Computed values

## CuNi7PtRu3 (Pmmm, No. 47)
GGA-PBEsol results
density: 11.55 g/cm³
mean distance to the nearest neighbour: 2.496 Å
lattice constant a: 3.563 Å
lattice constant b: 3.621 Å
lattice constant c: 10.84 Å
mean distance from the Ru site to its 12 nearest neighbours: 2.546 Å

## AlGa4InLa2Pd2 (Pmm2, No. 25)
r²SCAN results
density: 7.271 g/cm³
mean distance to the nearest neighbour: 2.660 Å
lattice constant a: 4.367 Å
lattice constant b: 4.379 Å
lattice constant c: 10.88 Å
mean distance from the Pd site to its 5 nearest neighbours: 2.535 Å

## Cs4PRb2Sb (P-6m2, No. 187)
GGA-PBEsol results
density: 3.821 g/cm³
mean distance to the nearest neighbour: 3.616 Å
lattice constant a: 6.149 Å
lattice constant c: 11.35 Å
mean distance from the Rb site to its 3 nearest neighbours: 3.550 Å

## LaNSr (P4/nmm, No. 129)
r²SCAN results
density: 4.342 g/cm³
mean distance to the nearest neighbour: 2.900 Å
lattice constant a: 4.589 Å
lattice constant c: 8.734 Å
mean distance from the Sr site to its 9 nearest neighbours: 3.865 Å

## CaGaZn2 (R-3m, No. 166)
r²SCAN results
density: 4.839 g/cm³
mean distance to the nearest neighbour: 2.698 Å
lattice constant a: 4.264 Å
lattice constant c: 15.73 Å
mean distance from the Zn site to its 10 nearest neighbours: 2.871 Å

## Br6Rb2U (Fm-3m, No. 225), (001) biaxial strain, ε = +1.5%
GGA-PBEsol results
density: 4.558 g/cm³
mean distance to the nearest neighbour: 2.987 Å
shortest distance from Rb to its first shell of neighbours: 3.834 Å
longest distance from Rb to its first shell of neighbours: 3.894 Å
strain normal to the (001) plane: -1.583 %

## HfTa3 (Fm-3m, No. 225)
GGA-PBEsol results
density: 16.27 g/cm³
mean distance to the nearest neighbour: 2.881 Å
lattice constant a: 6.653 Å
mean distance from the Hf site to its 8 nearest neighbours: 2.881 Å

## Al2Bi2Se5 (P-3m1)
r²SCAN+rVV10 results
density: 6.516 g/cm³
mean distance to the nearest neighbour: 2.665 Å
lattice constant a: 3.720 Å
lattice constant c: 18.43 Å
mean distance from the Al site to its 6 nearest neighbours: 2.611 Å

## AlGaMg4O7 (P63/mmc, No. 194)
r²SCAN results
density: 3.573 g/cm³
mean distance to the nearest neighbour: 1.941 Å
lattice constant a: 3.189 Å
lattice constant c: 32.29 Å
mean distance from the Mg site to its 4 nearest neighbours: 1.951 Å

## TiTaAl6 (C2/m)
r²SCAN results
density: 5.191 g/cm³
mean distance to the nearest neighbour: 2.698 Å
lattice constant a: 9.369 Å
lattice constant b: 3.823 Å
lattice constant c: 7.647 Å
β of the conventional cell: 114.1 °

## Sr4Sb2Se (I4/mmm)
r²SCAN results
density: 4.074 g/cm³
mean distance to the nearest neighbour: 3.032 Å
lattice constant a: 5.622 Å
lattice constant c: 17.36 Å
mean distance from the Se site to its 5 nearest neighbours: 2.876 Å

## Hg3Mg2S4Se (Imm2, No. 44)
HSE results
density: 5.630 g/cm³
mean distance to the nearest neighbour: 2.513 Å
lattice constant a: 4.168 Å
lattice constant b: 4.173 Å
lattice constant c: 29.08 Å
mean distance from the Hg site to its 4 nearest neighbours: 2.582 Å

## Al4Co5Ge (P4/mmm, No. 123), ferromagnetic (110) sheets with alternating magnetization
GGA-PBEsol results
density: 6.958 g/cm³
mean distance to the nearest neighbour: 2.436 Å

## RhZr3 (Pm-3n, No. 223)
GGA-PBEsol results
density: 8.115 g/cm³
mean distance to the nearest neighbour: 2.760 Å
lattice constant a: 5.361 Å
mean distance from the Zr site to its 14 nearest neighbours: 3.115 Å
observed: RhZr3 (amorphous): density 7.56 g/cm³ (melt-spun metallic glass, nominal composition)

## AlIn6Sb7 (R3, No. 146)
r²SCAN results
density: 5.430 g/cm³
mean distance to the nearest neighbour: 2.777 Å
lattice constant a: 12.15 Å
lattice constant c: 11.25 Å
mean distance from the Al site to its 4 nearest neighbours: 2.687 Å

## Cs3KPd2H4 (Amm2)
GGA-PBEsol results
density: 4.443 g/cm³
mean distance to the nearest neighbour: 2.223 Å
lattice constant a: 6.129 Å
lattice constant b: 6.140 Å
lattice constant c: 13.00 Å
mean distance from the K site to its 5 nearest neighbours: 3.072 Å

## Bi2OS2 (P21/c, No. 14)
HSE results
density: 7.521 g/cm³
mean distance to the nearest neighbour: 2.430 Å
lattice constant a: 8.390 Å
lattice constant b: 7.479 Å
lattice constant c: 7.124 Å
β of the conventional cell: 100.2 °

## Br6IrZn (P3, No. 143)
r²SCAN results
density: 5.661 g/cm³
mean distance to the nearest neighbour: 2.455 Å
lattice constant a: 6.472 Å
lattice constant c: 17.88 Å

## S6Sn2Ta (R-3, No. 148)
r²SCAN+rVV10 results
density: 4.969 g/cm³
mean distance to the nearest neighbour: 2.497 Å
lattice constant a: 6.344 Å
lattice constant c: 17.57 Å
mean distance from the Ta site to its 6 nearest neighbours: 2.470 Å

## Ag3AuCaIn2Mg (R3m, No. 160), R3m configuration, 50% heteroatomic pairs
GGA-PBEsol results
density: 8.588 g/cm³
mean distance to the nearest neighbour: 2.833 Å
lattice constant a: 4.767 Å
lattice constant c: 48.03 Å

## CuSb3Zr2 (P-4m2, No. 115)
r²SCAN results
density: 7.626 g/cm³
mean distance to the nearest neighbour: 2.888 Å
lattice constant a: 3.927 Å
lattice constant c: 8.633 Å
mean distance from the Zr site to its 9 nearest neighbours: 2.989 Å
observed: a = 3.94 Å (powder X-ray diffraction)

## C6H14Fe2N4O4Se2 (P-1, No. 2)
HSE06+D3 results
density: 2.200 g/cm³
mean distance to the nearest neighbour: 1.198 Å
lattice constant a: 5.249 Å
lattice constant b: 7.440 Å
lattice constant c: 9.437 Å
mean distance from the Se site to its first shell of neighbours: 1.961 Å

## FeRh8 (I4/mmm, No. 139)
GGA-PBEsol results
density: 12.22 g/cm³
mean distance to the nearest neighbour: 2.635 Å
lattice constant a: 7.975 Å
lattice constant c: 3.757 Å
mean distance from the Fe site to its 12 nearest neighbours: 2.642 Å

## IrGa (Pnma)
r²SCAN results
density: 14.66 g/cm³
mean distance to the nearest neighbour: 2.546 Å
lattice constant a: 6.161 Å
lattice constant b: 2.958 Å
lattice constant c: 6.512 Å
mean distance from the Ga site to its 8 nearest neighbours: 2.613 Å